MnIn intermetallic in No. 191, uniaxial strain ε = -1% along [11-20] by r²SCAN -> average volume per atom 21.2 Å³/atom
TiV₃ intermetallic in No. 225 by r2SCAN+SOC -> average volume per atom 14.1 Å³/atom
NiPtCu₈ intermetallic in No. 83 by r²SCAN -> average volume per atom 11.8 Å³/atom
Al2O3 in Pbcn by r2SCAN+D4 -> average volume per atom 8.3 Å³/atom [measured: Al2O3 (R-3c): volume 8.50 Å³/atom (diffraction)]